Simulation summary

According to r2SCAN meta-GGA, orthorhombic Sc2TiNiIr2Al3 (Amm2, no. 38) has a shear modulus of 60.5 GPa, a Young's modulus of 160 GPa, a Poisson ratio of 0.32, a density of 7.72 g/cm³, a hydrostatic bulk modulus of 147 GPa and a universal anisotropy index of 1.1.

At the r2SCAN meta-GGA level, monoclinic Y2Ga2Si (C2/m, no. 12) shows a shear modulus of 50.8 GPa, a Young's modulus of 126 GPa, a Poisson ratio of 0.24, a density of 5.38 g/cm³, a hydrostatic bulk modulus of 80.0 GPa and a universal anisotropy index of 0.73.

According to r2SCAN meta-GGA, tetragonal YRhAl5 (P4/mmm, no. 123) has a shear modulus of 72.8 GPa, a Young's modulus of 176 GPa, a Poisson ratio of 0.21, a density of 4.31 g/cm³, a hydrostatic bulk modulus of 102 GPa and a universal anisotropy index of 0.09.

At the r2SCAN meta-GGA level, tetragonal HfZrCu (P4/mmm, no. 123) shows a shear modulus of 54.6 GPa, a Young's modulus of 142 GPa, a Poisson ratio of 0.30, a density of 9.75 g/cm³, a hydrostatic bulk modulus of 121 GPa and a universal anisotropy index of 0.37.

According to r2SCAN meta-GGA, tetragonal Y4Ru3Rh (P4/mmm, no. 123) has a shear modulus of 50.6 GPa, a Young's modulus of 133 GPa, a Poisson ratio of 0.31, a density of 8.08 g/cm³, a hydrostatic bulk modulus of 119 GPa and a universal anisotropy index of 0.38.

At the r2SCAN meta-GGA level, orthorhombic Mn3Ta2S8 (Pbam, no. 55) shows a shear modulus of 23.2 GPa, a Young's modulus of 54.9 GPa, a Poisson ratio of 0.18, a density of 4.92 g/cm³, a hydrostatic bulk modulus of 23.8 GPa and a universal anisotropy index of 2.0.

According to r2SCAN meta-GGA, monoclinic ZrMnAu6 (C2/m, no. 12) has a shear modulus of 35.8 GPa, a Young's modulus of 99.5 GPa, a Poisson ratio of 0.39, a density of 15.6 g/cm³, a hydrostatic bulk modulus of 147 GPa and a universal anisotropy index of 1.2.

According to r2SCAN meta-GGA, monoclinic Cu2Ru3O8 (C2/m, no. 12) has a shear modulus of 61.6 GPa, a Young's modulus of 163 GPa, a Poisson ratio of 0.32, a density of 6.59 g/cm³, a hydrostatic bulk modulus of 144 GPa and a universal anisotropy index of 1.3.

According to r2SCAN+U, triclinic Mn3CrO6 (P1, no. 1) has a shear modulus of 82.4 GPa, a Young's modulus of 216 GPa, a Poisson ratio of 0.31, a density of 5.10 g/cm³, a hydrostatic bulk modulus of 187 GPa and a universal anisotropy index of 0.20.

According to r2SCAN meta-GGA, HfTiSi2As2 (P4mm) has a shear modulus of 93.4 GPa, a Young's modulus of 227 GPa, a Poisson ratio of 0.21, a density of 7.17 g/cm³, a hydrostatic bulk modulus of 132 GPa and a universal anisotropy index of 0.25.

At the r2SCAN meta-GGA level, hexagonal Cu3Sn (P63/mmc, no. 194) shows a shear modulus of 44.2 GPa, a Young's modulus of 118 GPa, a Poisson ratio of 0.34, a density of 9.14 g/cm³, a hydrostatic bulk modulus of 122 GPa and a universal anisotropy index of 0.34. As measured, Cu3Sn (Cmcm) has a Young's modulus of 108.3 GPa (polycrystal, static compression test). As measured, Cu3Sn (Pmmn) has a shear modulus of 41.69 GPa (293 K, from Young's modulus and Poisson's ratio measured in compression) and a bulk modulus of 113.8 GPa (ultrasonic pulse-echo). As measured, Cu3Sn (phase not stated) has a Poisson's ratio of 0.299 (298 K) and a density of 8.9 g/cm³ (298 K).

At the r2SCAN meta-GGA level, YPtZn (Pnma) shows a shear modulus of 30.0 GPa, a Young's modulus of 82.6 GPa, a Poisson ratio of 0.38, a density of 9.98 g/cm³, a hydrostatic bulk modulus of 112 GPa and a universal anisotropy index of 1.5.